We ran DFT-PBEsol on orthorhombic Mn2SiS4 [Pnma, no. 62] and found that its largest site-resolved magnetic moment is 4.03 μB, its saturation magnetisation μ_0M_s is 0.00 T and its FM stabilisation energy against the most favourable competing order is -172 meV per magnetic atom.
We ran DFT-r2SCAN on rhombohedral Sm6NpO12 [R-3, no. 148] (remark: 4f moments left out; the magnetic order is undecided) and found that its largest site-resolved magnetic moment is 1.03 μB, its saturation magnetisation μ_0M_s is 0.04 T and its FM stabilisation energy against the most favourable competing order is 0.0 meV per magnetic atom.
We ran r2SCAN+U on Ca8La8Co7InNb8O48 [P1] and found that its largest site-resolved magnetic moment is 2.62 μB, its saturation magnetisation μ_0M_s is 0.02 T and its FM stabilisation energy against the most favourable competing order is -4 meV per magnetic atom.
When cubic Ti3Nb13 [Pm-3m, no. 221] is calculated with DFT-r2SCAN, the largest site-resolved magnetic moment is 0.59 μB, the saturation magnetisation μ_0M_s is 0.14 T, the Fermi-level spin polarization magnitude is 5 % and the FM stabilisation energy against the most favourable competing order is 5 meV per magnetic atom.
We ran r2SCANh on AgZn7In16O32 [P-43m] (remark: the magnetic order is undecided) and found that its largest site-resolved magnetic moment is 0.45 μB and its saturation magnetisation μ_0M_s is 0.02 T.
When stannite-type copper iron tin selenide is calculated with DFT-r2SCAN, the largest site-resolved magnetic moment is 3.29 μB, the saturation magnetisation μ_0M_s is 0.00 T and the FM stabilisation energy against the most favourable competing order is -21 meV per magnetic atom.
When scheelite-type KOsO4 is calculated with DFT-r2SCAN, the largest site-resolved magnetic moment is 0.30 μB, the saturation magnetisation μ_0M_s is 0.00 T and the FM stabilisation energy against the most favourable competing order is -13 meV per magnetic atom.
We ran DFT-r2SCAN on tetragonal Fe14InGe [P4/mmm, no. 123] and found that its largest site-resolved magnetic moment is 2.98 μB, its saturation magnetisation μ_0M_s is 2.18 T, its Fermi-level spin polarization magnitude is 47 % and its FM stabilisation energy against the most favourable competing order is 46 meV per magnetic atom.
When orthorhombic cobalt(II) hydrogencyanamide [Pnnm, no. 58] is calculated with r2SCAN+rVV10 (remark: the magnetic order is undecided), the largest site-resolved magnetic moment is 2.53 μB, the saturation magnetisation μ_0M_s is 0.39 T and the FM stabilisation energy against the most favourable competing order is 3 meV per magnetic atom.
When triclinic Fe4Ta2O9 [P-1, no. 2] is calculated with DFT-r2SCAN, the largest site-resolved magnetic moment is 3.43 μB and the saturation magnetisation μ_0M_s is 0.84 T.
When orthorhombic Mn5Pd [Cmmm, no. 65] is calculated with DFT-r2SCAN, the largest site-resolved magnetic moment is 3.85 μB, the saturation magnetisation μ_0M_s is 0.00 T, the Fermi-level spin polarization magnitude is 0.00 % and the FM stabilisation energy against the most favourable competing order is -211 meV per magnetic atom.
When Ba16YZr7O32 [P4/mmm] is calculated with DFT-r2SCAN (remark: the magnetic order is undecided), the largest site-resolved magnetic moment is 0.26 μB, the saturation magnetisation μ_0M_s is 0.01 T, the Fermi-level spin polarization magnitude is 52 % and the FM stabilisation energy against the most favourable competing order is -1 meV per magnetic atom.
We ran PBE0 on triclinic Zr7W(P2O7)8 [P-1, no. 2] (remark: the magnetic order is undecided) and found that its largest site-resolved magnetic moment is 0.92 μB and its saturation magnetisation μ_0M_s is 0.02 T.
We ran r2SCANh on orthorhombic BaCrF5 [P2_12_12_1, no. 19] and found that its largest site-resolved magnetic moment is 2.38 μB, its saturation magnetisation μ_0M_s is 0.00 T and its FM stabilisation energy against the most favourable competing order is -2 meV per magnetic atom.
When Bi23TcTe24Se24 [Cm] is calculated with DFT-r2SCAN (remark: the magnetic order is undecided), the largest site-resolved magnetic moment is 2.63 μB, the saturation magnetisation μ_0M_s is 0.02 T and the FM stabilisation energy against the most favourable competing order is 0.0 meV per magnetic atom.
We ran DFT-r2SCAN on orthorhombic ScAl [Cmcm, no. 63] (remark: the magnetic order is undecided) and found that its largest site-resolved magnetic moment is 0.23 μB, its saturation magnetisation μ_0M_s is 0.13 T, its Fermi-level spin polarization magnitude is 23 % and its FM stabilisation energy against the most favourable competing order is 1 meV per magnetic atom.
When hexagonal Sc5Pb3 [P6_3/mcm, no. 193] is calculated with DFT-r2SCAN (remark: the magnetic order is undecided), the largest site-resolved magnetic moment is 0.07 μB, the saturation magnetisation μ_0M_s is 0.03 T, the Fermi-level spin polarization magnitude is 9 % and the FM stabilisation energy against the most favourable competing order is 0.0 meV per magnetic atom.
When cubic Fe7Pt [Im-3m, no. 229] is calculated with DFT-r2SCAN, the largest site-resolved magnetic moment is 2.95 μB, the saturation magnetisation μ_0M_s is 2.33 T, the Fermi-level spin polarization magnitude is 24 % and the FM stabilisation energy against the most favourable competing order is 188 meV per magnetic atom.
When rhombohedral Lu2ScNi9 [R3m, no. 160] is calculated with DFT-r2SCAN, the largest site-resolved magnetic moment is 0.36 μB, the saturation magnetisation μ_0M_s is 0.15 T, the Fermi-level spin polarization magnitude is 48 % and the FM stabilisation energy against the most favourable competing order is 6 meV per magnetic atom.
We ran r2SCAN+rVV10 on VAu7 [Fm-3m] and found that its largest site-resolved magnetic moment is 2.68 μB, its saturation magnetisation μ_0M_s is 0.29 T, its Fermi-level spin polarization magnitude is 24 % and its FM stabilisation energy against the most favourable competing order is 111 meV per magnetic atom.
We ran r2SCAN+rVV10 on tetragonal NaEu2Zn [P4/mmm, no. 123] and found that its largest site-resolved magnetic moment is 6.96 μB, its saturation magnetisation μ_0M_s is 0.00 T, its Fermi-level spin polarization magnitude is 0.00 % and its FM stabilisation energy against the most favourable competing order is -39 meV per magnetic atom.
When Hf3VMn8 [P3m1] is calculated with DFT-r2SCAN, the largest site-resolved magnetic moment is 3.18 μB, the saturation magnetisation μ_0M_s is 0.00 T and the Fermi-level spin polarization magnitude is 0.00 %.
When cubic Sr3InO [Pm-3m, no. 221] is calculated with DFT-r2SCAN, the largest site-resolved magnetic moment is 0.25 μB, the saturation magnetisation μ_0M_s is 0.00 T, the Fermi-level spin polarization magnitude is 0.00 % and the FM stabilisation energy against the most favourable competing order is -11 meV per magnetic atom.
When Mn4Cu2Ga2N [P4/mmm] is calculated with DFT-r2SCAN, the largest site-resolved magnetic moment is 3.34 μB, the saturation magnetisation μ_0M_s is 0.00 T, the Fermi-level spin polarization magnitude is 0.00 % and the FM stabilisation energy against the most favourable competing order is -65 meV per magnetic atom.
When monoclinic Ga15RuSi16O48 [Cm, no. 8] is calculated with DFT-r2SCAN (remark: the magnetic order is undecided), the largest site-resolved magnetic moment is 0.50 μB, the saturation magnetisation μ_0M_s is 0.01 T and the FM stabilisation energy against the most favourable competing order is 0.0 meV per magnetic atom.
When tetragonal CeAuAl3 [I4mm, no. 107] is calculated with DFT-r2SCAN (remark: the magnetic order is undecided), the largest site-resolved magnetic moment is 0.96 μB, the saturation magnetisation μ_0M_s is 0.00 T, the Fermi-level spin polarization magnitude is 0.00 % and the FM stabilisation energy against the most favourable competing order is -1 meV per magnetic atom. Experiment gives it an ordered moment of 1.05 μB (for Ce, at 0.3 K, by neutron diffraction, on a powder).
We ran r2SCAN+U+rVV10 on calcite-type vanadium(III) borate and found that its largest site-resolved magnetic moment is 1.60 μB, its saturation magnetisation μ_0M_s is 0.52 T and its FM stabilisation energy against the most favourable competing order is 7 meV per magnetic atom. In experiments on VBO3 (R-3c), the net moment is 0.362 μB/atom (from static magnetisation).
We ran DFT-r2SCAN on triclinic Sb17S27 [P1, no. 1] (remark: the magnetic order is undecided) and found that its largest site-resolved magnetic moment is 0.09 μB, its saturation magnetisation μ_0M_s is 0.01 T and its Fermi-level spin polarization magnitude is 8 %.
We ran r2SCAN+U on YMn2O5 [Pbam] and found that its largest site-resolved magnetic moment is 3.27 μB, its saturation magnetisation μ_0M_s is 0.00 T and its FM stabilisation energy against the most favourable competing order is -7 meV per magnetic atom. When YMn2O5 (phase not stated) is measured, the ordered moment is 3.25 μB (for Mn, 4.2 K, Mn3+ site, helical order, neutron diffraction).
When Ti5Nb5Ge6 [Amm2] is calculated with DFT-r2SCAN, the largest site-resolved magnetic moment is 0.33 μB, the saturation magnetisation μ_0M_s is 0.00 T, the Fermi-level spin polarization magnitude is 0.00 % and the FM stabilisation energy against the most favourable competing order is -7 meV per magnetic atom.
We ran r2SCAN+U on trigonal NaMnCrF6 [P321, no. 150] (remark: the magnetic order is undecided) and found that its largest site-resolved magnetic moment is 4.25 μB, its saturation magnetisation μ_0M_s is 0.60 T and its FM stabilisation energy against the most favourable competing order is -1 meV per magnetic atom. When NaMnCrF6 (phase not stated) is measured, the saturation moment per atom is 0.67 μB (4.2 K).
When tetragonal Fe5GaAl2 [I4/mmm, no. 139] is calculated with OFR2, the largest site-resolved magnetic moment is 2.25 μB, the saturation magnetisation μ_0M_s is 0.63 T, the Fermi-level spin polarization magnitude is 29 % and the FM stabilisation energy against the most favourable competing order is 8 meV per magnetic atom.